{"formula": "C15 LuNi2", "xc": "MACE-MPA-0 (machine-learned potential)", "atomic volume [Å^3/atom]": 14.8, "measured": "volume 14.69 Å³/atom (diffraction)"}
{"formula": "monoclinic Na4GaCl5", "sg": "C2/m", "xc": "HSE06", "atomic volume [Å^3/atom]": 23.8}
{"formula": "orthorhombic Mg4GaPb", "sg": "Imma", "xc": "r²SCAN", "atomic volume [Å^3/atom]": 24.4}
{"formula": "monoclinic LaLuCu2O5", "sg": "Cm", "case": "uniaxial [010] strain of +2.4%", "xc": "PBEsol", "atomic volume [Å^3/atom]": 12.9}
{"formula": "Ba2Mg4AlSn3", "sg": "P-4m2", "xc": "r²SCAN", "atomic volume [Å^3/atom]": 28.5}
{"formula": "Al2GaP2As", "sg": "Immm", "case": "at 10 GPa", "xc": "PET-OMat-S (machine-learned potential)", "atomic volume [Å^3/atom]": 15.9}
{"formula": "orthorhombic InSb2Al2P5", "sg": "C2221", "xc": "r²SCAN", "atomic volume [Å^3/atom]": 25.3}
{"formula": "hexagonal AlB3N3P", "sg": "P-6m2", "xc": "r²SCAN+rVV10", "atomic volume [Å^3/atom]": 14.0}
{"formula": "rhombohedral In3Al2P5", "sg": "R3m", "xc": "GFN1-xTB (tight binding)", "atomic volume [Å^3/atom]": 24.4}
{"formula": "trigonal NaFeO6I", "sg": "P312", "case": "at 5 GPa", "xc": "PBEsol", "atomic volume [Å^3/atom]": 11.5}
{"formula": "WMo2", "sg": "P-1", "case": "at 15 GPa", "xc": "PET-OMAD-S (machine-learned potential)", "atomic volume [Å^3/atom]": 14.7}
{"formula": "orthorhombic Al3B2As5", "sg": "Imm2", "xc": "PET-OMAD-S (machine-learned potential)", "atomic volume [Å^3/atom]": 18.9}
{"formula": "orthorhombic PbS2", "sg": "Pnma", "xc": "PBEsol", "atomic volume [Å^3/atom]": 26.0}
{"formula": "cubic V2CrMn", "sg": "Fm-3m", "xc": "MACE-MPA-0 (machine-learned potential)", "atomic volume [Å^3/atom]": 12.2}
{"formula": "rhombohedral Al2PAs", "sg": "R3m", "xc": "PBEsol", "atomic volume [Å^3/atom]": 21.7}
{"formula": "rhombohedral SnGeSeTe", "sg": "R3m", "case": "uniaxial [0001] strain of +1%", "xc": "r²SCAN+rVV10", "atomic volume [Å^3/atom]": 27.4}